orthorhombic rubidium copper zirconium selenide RbCuZrSe3 in Cmcm, No. 63 by LAK -> formation energy per atom -1.3 eV/atom
L12 PdCu3 by RPBE -> V/N 13 A^3/atom [observed: volume 12.56 Å³/atom (diffraction)]
CdI2-type nickel ditelluride by AM05 -> V/N 22 A^3/atom [observed: volume 22.94 Å³/atom (diffraction)]
orthorhombic Al2SiO4(OH)2 in Pnma, No. 62 by PBE0 -> a 8.951 Å, unit-cell edge length b 8.534 Å, cell length c 4.669 Å
orthorhombic BaBr2 in Pnma by r2SCAN+D3 -> a 8.253 Å, unit-cell edge length b 4.953 Å, cell length c 9.935 Å [observed: a = 8.276, b = 4.956, c = 9.919 Å (quoted from Brackett et al., on the paper's own axes)]
tetragonal manganese germanium diarsenide in I-42d, No. 122 by r2SCAN+rVV10 -> V/N 23 A^3/atom
ε-iron monosilicide by GGA-PBEsol -> bulk modulus K 239 GPa [observed: bulk modulus 168 GPa (B20 cubic, 300 K, high-pressure powder XRD)]
tetragonal intermetallic OsAl2 in I4/mmm, No. 139 by HSE -> V/N 14 A^3/atom
cubic barium zirconate in Pm-3m, No. 221 by optB88-vdW -> effective isotropic shear modulus μ 96.4 GPa, E_iso 240 GPa, polycrystalline Poisson's ratio ν 0.244, single-crystal elastic constant C11 308 GPa, single-crystal elastic constant C12 81.0 GPa, single-crystal elastic constant C13 81.0 GPa [observed: shear modulus 103 GPa, Young's modulus 240.5 GPa (polycrystal, 96% dense, 298 K), Poisson's ratio 0.237 (polycrystal, 96% dense, 298 K)]
hexagonal RbSc(SeO3)2 in P6_3mc, No. 186 by HSEsol -> calculated band gap 6.0 eV [observed: optical gap 4.9 eV (298 K, UV-vis diffuse reflectance)]
YMnO3 in P63cm by GGA-PBEsol -> a 6.053 Å, cell length c 11.409 Å [observed: a = 6.157, c = 11.418 Å (hexagonal ferroelectric, 300 K, neutron powder diffraction)]
orthorhombic Pb3(B3O7)(NO3) in Pnma, No. 62 by optB86b-vdW -> formation energy per atom -1.7 eV/atom
cubic perovskite barium titanate by PET-OMat (a learned potential that was trained on PBE), at its own relaxed structure and not DFT's -> V/N 13 A^3/atom [observed: volume 13.14 Å³/atom (298 K, diffraction)]
hexagonal V2CAs in P6_3/mmc, No. 194 by BLYP -> magnetic moment 0.0 Bohr magnetons per atom
zircon-type holmium orthovanadate by BLYP -> formation energy per atom -3.2 eV/atom
cubic barium fluoride by r²SCAN (remark: without LO-TO splitting) -> maximum zone-center phonon frequency (no LO-TO splitting) 243 cm⁻¹ [observed: highest zone-centre phonon 240.9 cm⁻¹ (fluorite, single crystal, 300 K, Raman spectroscopy)]
NaCl-type ytterbium monosulfide by BEEF-vdW (remark: without LO-TO splitting) -> maximum zone-center phonon frequency (no LO-TO splitting) 194 cm⁻¹ [observed: zone-centre TO phonon 203 cm⁻¹ (77 K, IR)]
zinc-blende InAs in F-43m by RPBE -> V/N 31 A^3/atom [observed: volume 27.79 Å³/atom (diffraction)]
monoclinic potassium indium selenide KInSe2 in C2/c, No. 15 by r²SCAN -> formation energy per atom -1.1 eV/atom
Na2Ti6O13 in C2/m, on the r2SCAN structure by HISS -> calculated band gap 5.4 eV [observed: band gap 3.5 eV (powder)]
Sc5Si3 in P63/mcm by optB86b-vdW -> a 7.858 Å, cell length c 5.783 Å [observed: a = 7.861, c = 5.812 Å (Mn5Si3 type)]
monoclinic potassium trimolybdate in C2/c, No. 15 by B3LYP -> calculated band gap 5.2 eV
monoclinic aluminum molybdate by GGA-PBE (remark: of the electrons alone, at long wavelengths) -> optical index n 1.77, birefringence Δn 0.0235
Cu6Sn5 in C2/c by r2SCAN+D3 -> effective isotropic shear modulus μ 46.0 GPa, E_iso 120 GPa, polycrystalline Poisson's ratio ν 0.301, single-crystal elastic constant C11 172 GPa, single-crystal elastic constant C12 67.8 GPa, single-crystal elastic constant C13 63.9 GPa [observed: shear modulus 32.68 GPa (293 K, from Young's modulus and Poisson's ratio measured in compression), Young's modulus 85.56 GPa (293 K, static compression test), Poisson's ratio 0.31 (ultrasonic pulse-echo)]
cubic cobalt(II,III) oxide by r2SCAN0 (remark: in its own antiferromagnetic order) -> magnetic moment 0.0 Bohr magnetons per atom
delafossite LaCuO2 in R-3m by r2SCAN+D4 -> a 3.841 Å, cell length c 16.867 Å [observed: a = 3.83, c = 17.1 Å (diffraction)]
rhombohedral AgBiP2Se6 in R-3, No. 148, on the r2SCAN+rVV10 structure by B3LYP (remark: it relaxed far from the starting structure) -> calculated smallest direct gap 2.41 eV [observed: smallest direct gap 1.67 eV (20 K, micro-thermoreflectance)]
Heusler Pd2TiSn, on the r2SCAN structure by RPA -> cohesive energy (E_c) 4.45 eV/atom
cubic intermetallic MnGa4 in Im-3m, No. 229 by SCAN -> V/N 17 A^3/atom
rhombohedral chromium(III) sulfate in R-3, No. 148 by r2SCAN0 -> formation energy per atom -1.8 eV/atom [observed: formation enthalpy -695.7 kcal/mol (298 K)]
hcp scandium by r²SCAN -> a 3.287 Å, cell length c 5.333 Å [observed: a = 3.309, c = 5.268 Å (hexagonal close packed, 298 K, average of several determinations)]
rock-salt thulium monotelluride, 4f electrons in the valence by GGA-PBEsol -> a 6.150 Å [observed: a = 6.35 Å (NaCl structure)]